r2SCAN predicts that MgCdZn₂S₄ in I4̄2m (+0.75% uniaxial strain along [110]) has a lattice constant a of 5.572 Å, a lattice parameter c of 11.21 Å, a calculated density of 3.778 g/cm³, an average nearest-neighbor distance ⟨d_NN⟩ of 2.387 Å, a shortest Zn–X distance (X in the first shell) of 2.354 Å and a longest Zn–neighbour distance in the first coordination sphere of 2.359 Å.
r2SCAN gives BaAg₂Si₂ in I4/mmm (-2% biaxial strain in the (110) plane) a lattice constant a of 4.569 Å, a lattice parameter c of 10.21 Å, a calculated density of 6.381 g/cm³, an average nearest-neighbor distance ⟨d_NN⟩ of 2.681 Å, a shortest Si–X distance (X in the first shell) of 2.344 Å and a longest Si–neighbour distance in the first coordination sphere of 2.669 Å.
HSE06 predicts that B1 InN has a lattice constant a of 4.639 Å, a calculated density of 8.574 g/cm³, an average nearest-neighbor distance ⟨d_NN⟩ of 2.319 Å, a shortest In–X distance (X in the first shell) of 2.319 Å and a longest In–neighbour distance in the first coordination sphere of 2.319 Å. Measurements on InN (wurtzite, P63mc) find a density of 6.81 g/cm³ (300 K).
r2SCAN gives CaV2O6 in C2/m (-1.5% biaxial strain in the (001) plane) (remark: doubtful: two programs disagree under PBEsol) a lattice constant a of 9.964 Å. In experiments on CaV2O6 (C2/m), a = 10.049, b = 3.671, c = 7.033 Å (powder XRD, on the paper's own axes).
PBEsol gives Pb₂SnS₃ in Pmmn a lattice constant a of 4.138 Å, a b-axis lattice constant of 12.42 Å, a lattice parameter c of 5.854 Å, a calculated density of 6.948 g/cm³, an average nearest-neighbor distance ⟨d_NN⟩ of 2.870 Å and an average distance d_avg from Pb to the 6 nearest atoms of 2.942 Å.
r2SCAN gives Fe₃N in P6₃22 a lattice constant a of 4.678 Å, a lattice parameter c of 4.292 Å, a calculated density of 7.413 g/cm³ and an average nearest-neighbor distance ⟨d_NN⟩ of 1.911 Å. As measured, it has a = 4.7, c = 4.38 Å (ε) and a density of 7.36 g/cm³.
r2SCAN predicts that Ba₂MgInAu₄Zn₄ in C2/m has a lattice constant a of 17.21 Å, a b-axis lattice constant of 4.522 Å, a lattice parameter c of 7.858 Å, a calculated density of 8.881 g/cm³, an average nearest-neighbor distance ⟨d_NN⟩ of 2.812 Å and a conventional unit-cell parameter β of 116.5 degrees.
r2SCAN predicts that SrCa₅P₃At₃ in Cm (at 6 GPa) has a lattice constant a of 7.295 Å, a b-axis lattice constant of 12.63 Å, a lattice parameter c of 7.648 Å, a calculated density of 5.024 g/cm³ and an average nearest-neighbor distance ⟨d_NN⟩ of 2.897 Å.
r2SCAN gives MnCoNi₄ in Pmm2 a lattice constant a of 2.536 Å, a b-axis lattice constant of 3.474 Å, a lattice parameter c of 7.562 Å, a calculated density of 8.690 g/cm³, an average nearest-neighbor distance ⟨d_NN⟩ of 2.464 Å and a shortest Mn–X distance (X in the first shell) of 2.523 Å.
r2SCAN predicts that SrCaMg₄Ga₂Sn₂ in Amm2 has a lattice constant a of 6.439 Å, a b-axis lattice constant of 6.445 Å, a lattice parameter c of 12.14 Å, a calculated density of 3.967 g/cm³ and an average nearest-neighbor distance ⟨d_NN⟩ of 2.866 Å.
HSE06 gives ordered CdS₀.₂₅Se₀.₇₅ in R3m a lattice constant a of 4.297 Å, a lattice parameter c of 42.16 Å, a calculated density of 5.311 g/cm³, an average nearest-neighbor distance ⟨d_NN⟩ of 2.616 Å, a shortest Se–X distance (X in the first shell) of 2.646 Å and a longest Se–neighbour distance in the first coordination sphere of 2.662 Å.
r2SCAN predicts that GaB₂P₃ in P3m1 (-1.6% biaxial strain in the (0001) plane) has a lattice constant a of 3.357 Å, a lattice parameter c of 8.562 Å, a calculated density of 3.663 g/cm³, an average nearest-neighbor distance ⟨d_NN⟩ of 2.016 Å, a shortest Ga–X distance (X in the first shell) of 2.206 Å and a longest Ga–neighbour distance in the first coordination sphere of 2.329 Å.